First-principles data

Q: What does r2SCAN give for SrHgPb in P63/mmc?
A: The density is 8.55 g/cc, the E_hull (compound itself excluded from the hull) is 46 meV atom⁻¹, the cohesive energy (E_coh) is 2.24 eV/atom and the electronic density of states at the Fermi level N(EF) is 0.14 per eV per atom.

Task: estimate the r2SCAN result for Zn₂Fe₂Th in No. 139.
Answer: average volume per atom 17 A^3/atom

Q: What does r2SCAN give for RuTiMgLiO₆ in No. 146?
A: The average volume per atom is 10 A^3/atom.

Q: What does r2SCAN give for GaMn₃ in No. 221?
A: The compression modulus is 72 GPa.

Task: estimate the HSE06 result for AlMg₂Li₄Si in No. 115.
Answer: ΔHf -0.2 eV/atom

Task: estimate the r²SCAN+rVV10 result for P2O2ClF3 in P21.
Answer: ΔHf -2.1 eV/atom

Task: estimate the PBE result for cubic elpasolite CrKRb₂F₆.
Answer: net magnetization 0.3 μ_B/atom

Q: What does HSE06 give for BeVO₆As in No. 1?
A: The calculated band gap is 4.9 eV.

Task: estimate the r²SCAN+rVV10 result for Sb₂OS₂ (antimony oxysulfide) in No. 5.
Answer: ΔHf -0.5 eV/atom

Q: What does r2SCAN give for RbAu (rubidium auride) in No. 63?
A: The net magnetization is 0.0 μ_B/atom.

Task: estimate the r2SCAN result for Ce4NiPbSb3 in Immm.
Answer: ΔHf -1.1 eV/atom

Task: estimate the DD-r²SCANH result for B₂PS in No. 164.
Answer: calculated band gap 2.0 eV

Task: estimate the PBE result for Al₂Y₃Li₅Si₄ in No. 71.
Answer: average volume per atom 18 A^3/atom

Q: What does r2SCAN give for Cs2Rb2KF5 in P42/m?
A: The ΔHf is -2.9 eV/atom.

Task: estimate the r2SCAN result for GaFeF₆ in No. 148.
Answer: ΔHf -2.7 eV/atom

Task: estimate the PBE result for CsRbSe in Pnma.
Answer: ΔHf -1.1 eV/atom

Task: estimate the HSE06 result for BiAgSBr₂ in No. 63.
Answer: calculated smallest direct band-gap energy Eg,dir 1.35 eV

Task: estimate the r²SCAN+D4 result for IrTeBr in No. 186.
Answer: ΔHf -0.3 eV/atom

Task: estimate the r²SCAN+rVV10 with independent particles and HSE06's gap, at 589 nm result for K3Au(N3)2 in P-3m1 (gap: HSE06, wavelength: 589, thickness: 500).
Answer: sub-direct-gap refractive index n(589 nm) 2.00 and double refraction at 589 nm (if that is longer than the direct-gap wavelength) 0.347

Q: What does r²SCAN+U give for FeF₃ (iron(III) fluoride) in No. 194?
A: The density is 3.25 g/cc.
Experiment gives FeF3 (hexagonal) a density of 3.52 g/cm³.

Q: What does r2SCAN give for V₂LiBr₂Cl₄ in No. 34?
A: The ΔHf is -1.6 eV/atom.

Q: What does r2SCAN give for Co₂ZnCs₂S₄ in No. 134?
A: The density is 4.30 g/cc, the E_hull (compound itself excluded from the hull) is 47 meV atom⁻¹ and the cohesive energy (E_coh) is 3.59 eV/atom.

Task: estimate the r2SCAN result for Cu₂PtPd in No. 225.
Answer: average volume per atom 13 A^3/atom

Q: What does r2SCAN give for NpCoGe2 in Cmcm?
A: The net magnetization is 0.0 μ_B/atom.

Q: What does r2SCAN give for Rh₅NiZr₂B in No. 107?
A: The elastic shear modulus is 99 GPa and the E-modulus is 260 GPa.

Q: What does r2SCAN give for Li3N in P6/mmm?
A: The density is 1.33 g/cc, the E_hull (compound itself excluded from the hull) is -252 meV atom⁻¹ and the cohesive energy (E_coh) is 2.83 eV/atom.
Experimentally, it has a density of 1.3 g/cm³.

Task: estimate the GW (G0W0 from r²SCAN) result for CaGeSe2 in R-3m.
Answer: calculated band gap 2.2 eV

Task: estimate the r2SCAN result for PtNi₂Co in No. 139.
Answer: maximum local magnetic moment 2.05 μ_B, μ_0M_s 0.95 T, absolute value of the spin polarization at EF 72 % and min(E_non-FM) − EFM 81 meV per magnetic atom

Q: What does r²SCAN+rVV10 give for PdAgKBr₆ in No. 146?
A: The density is 4.95 g/cc, the E_hull (compound itself excluded from the hull) is 37 meV atom⁻¹ and the cohesive energy (E_coh) is 2.64 eV/atom.

Task: estimate the HSE06 result for 4H-aluminum nitride.
Answer: calculated smallest direct band-gap energy Eg,dir 5.57 eV
When AlN (4H, P63mc) is measured, the band gap is 5.9 eV (film, 298 K, approximate value, epitaxial layer on 4H-SiC, reflectance spectra).

Q: What does PBE give for Os₃MgB₄ in No. 63?
A: The average volume per atom is 11 A^3/atom.
In the lab, it shows a volume of 10.53 Å³/atom (diffraction).

Task: estimate the PBE result for YRe2SiC in Cmcm.
Answer: average volume per atom 16 A^3/atom